Simulation summary

* perovskite potassium nickel trifluoride, ε_biax = +1.6% in the (001) plane: CHGNet 0.3.0+D3(BJ) (machine-learned potential) (remark: without LO-TO splitting) highest Γ-point phonon frequency 321 cm-1; vs lab value: unstrained KNiF3 (cubic perovskite, Pm-3m): highest zone-centre phonon = 446 cm⁻¹ (infrared-active stretching mode, infrared spectroscopy)
* rhombohedral Rh₃Te₈ in R3̄, uniaxial [11̄00] strain of -1.5%: PET-OMat-S (machine-learned potential) volume per atom 25.0 A^3/atom
* NiZnSe2 in R-3m, -2.4% biaxial strain in the (0001) plane, other dimensions held: DFT-PBE average nearest-neighbour interatomic distance 2.505 angstrom, d_min(Zn–first shell) 2.653 angstrom, longest Zn bond length in the first coordination shell 2.653 angstrom
* HfZrNb2O8 in Pmm2, +0.75% biaxial strain in the (001) plane: MACE-MPA-0 (machine-learned potential) strain-induced change in total energy 2.062 meV atom⁻¹, average in-plane stress (tensile positive) 3.910 GPa
* body-centered cubic potassium: SCAN theoretical band gap 0.00 eV; vs lab value: band gap = 0 eV (a metal, no gap)
* rhombohedral MoSTe in R3m, uniaxial [11̄00] strain of -1%: PET-OMat-S+D3(BJ) (machine-learned potential) strain-induced change in total energy 0.977 meV atom⁻¹, uniaxial tensile stress (negative in compression) -1.739 GPa
* cubic Pb (lead) in Fm3̄m: DFT-PBEsol near-Fermi-level density of states (DOS, window half-width ≈ 0.2 eV) 0.492 states/eV per atom, average electron speed at the Fermi level 14.34 10⁵ m/s, G_Hill 12.30 GPa, Young's modulus E in the Hill approximation 34.00 GPa, stiffness matrix element C11 55.99 GPa, stiffness matrix element C12 44.12 GPa; vs lab value: shear modulus = 5.59 GPa (cast), Young's modulus = 16 GPa (thin rod), C11 = 49.5 GPa (single crystal), C12 = 42.31 GPa (fcc, single crystal, 296 K, adiabatic)
* tetragonal Ca₂AlTaO₆ in I4/m: MACE-MPA-0 (machine-learned potential) (remark: without LO-TO splitting) highest Γ-point phonon frequency 832 cm-1
* MgZnSe2 in R3m: PET-OMAD-S (machine-learned potential) (remark: without LO-TO splitting) highest Γ-point phonon frequency 289 cm-1
* ZnSc2S2Se2 in Cmm2: DFT (LDA) (remark: without LO-TO splitting) highest Γ-point phonon frequency 364 cm-1
* monoclinic InGaAl₂N₄ in Pm: HSEsol theoretical E_g^dir 2.873 eV
* tetragonal La₂CoAlO₆ in P4/mmm: rSCAN net magnetic moment μ 0.20 μ_B/atom
* Cs4SnPbCl12 in P4/mmm: HSEsol theoretical band gap 2.78 eV
* GeSb2SeTe3, sheet, +0.5% biaxial strain in its plane: HSE06@PBE (remark: doubtful) EA 4.31 eV
* rocksalt zirconium nitride in Fm3̄m, uniaxial [110] strain of -0.8%: SevenNet-l3i5 (machine-learned potential) (remark: without LO-TO splitting) highest Γ-point phonon frequency 460 cm-1
* rhombohedral WCuAl₁₀ in R3̄: EAM (force field) stiffness matrix element C44 21.59 GPa, VRH Poisson's ratio 0.359, longitudinal sound velocity v_l (polycrystalline) 5.379 km s⁻¹, transverse acoustic velocity v_T in polycrystalline form 2.525 km s⁻¹, Debye temperature (elastic) 332.7 K
* Si (silicon): CHGNet 0.3.0 (machine-learned potential) G_Hill 42.05 GPa, Young's modulus E in the Hill approximation 105.2 GPa, stiffness matrix element C11 118.7 GPa, stiffness matrix element C12 46.04 GPa, stiffness matrix element C44 46.39 GPa, VRH Poisson's ratio 0.251; vs lab value: shear modulus = 63.7 GPa (300 K, sqrt(C44(C11-C12)/2) from single-crystal constants), Young's modulus = 165 GPa (single crystal, whisker), C11 = 165.6 GPa (300 K), C12 = 63.5 GPa (diamond, single crystal, 298 K, p-type, 160 ohm cm, Debye-Sears effect), C44 = 79.51 GPa (300 K), Poisson's ratio = 0.28 (cubic)
* trigonal Na₆S₅O in P31m, ε_biax = -1.5% in the (0001) plane: CHGNet 0.3.0 (machine-learned potential) (remark: doubtful: it relaxed to a cell whose proportions differ from the given one's by over 8%) volume per atom 21.1 A^3/atom
* As₂O₃ (arsenic trioxide), two-dimensional structure: PBEsol+D3 theoretical band gap 4.14 eV
* rhombohedral TaVCN in R3m: DFT-PBE volume per atom 10.1 A^3/atom
* monoclinic Ga₃Al₃Sb₃Bi₂As in Cm, at p = 4.5 GPa: DFT (LDA) (remark: doubtful) CBM effective mass 0.16 m_0
* AlN (aluminum nitride), ε_biax = +0.8% in the (101̄0) plane: DFT (LDA) strain-induced change in total energy 1.630 meV atom⁻¹, average in-plane stress (tensile positive) 3.288 GPa
* tetragonal WCoNiSi₆ in I4mm, at p = 6 GPa: DFT-PBEsol near-Fermi-level density of states (DOS, window half-width ≈ 0.2 eV) 0.279 states/eV per atom
* Ce3Ga in Pm-3m: MACE-MPA-0 (machine-learned potential) softest optical mode frequency at q = 0 (negative if unstable) 39.56 cm-1
* rhombohedral RuMn₃Te₈ in R3̄: DFT (r2SCAN) theoretical band gap 0.00 eV
* trigonal SnPtS₂Se₂ in P3m1, uniaxial [11̄00] strain of +1.2%: r²SCAN+D3(BJ) ⟨ε_⊥⟩ -0.400 %
* hexagonal Mg₃ZnSe₄ in P6̄m2: MACE-MPA-0 (machine-learned potential) ΔE_f -1.04 eV per atom
* tetragonal Al₆Sb₅Bi in P4̄m2: DFT (r2SCAN) directionally averaged hole effective mass (harmonic mean) 0.180 m_0
* orthorhombic W₂TiVO₈ in Pmmm: DFT-PBE (remark: doubtful) a 2.825 angstrom, length of lattice vector b 6.696 angstrom, unit-cell edge length c 6.894 angstrom, mass per unit volume 7.570 g/cm^3, average nearest-neighbour interatomic distance 1.975 angstrom, d_min(Ti–first shell) 1.976 angstrom
* tetragonal Hf₂SnSiO₈ in I4̄m2, ε_biax = +4.5% in the (100) plane: PBE0@PBE theoretical band gap 5.31 eV
* rhombohedral cesium germanium chloride, ε_biax = +1.5% in the (0001) plane: DFT-PBE (remark: without LO-TO splitting) highest Γ-point phonon frequency 230 cm-1; vs lab value: unstrained CsGeCl3 (R3m): highest zone-centre phonon = 237 cm⁻¹ (powder, unpolarised Raman)
* trigonal GeSi₃ in P3m1: B3LYP theoretical band gap 1.97 eV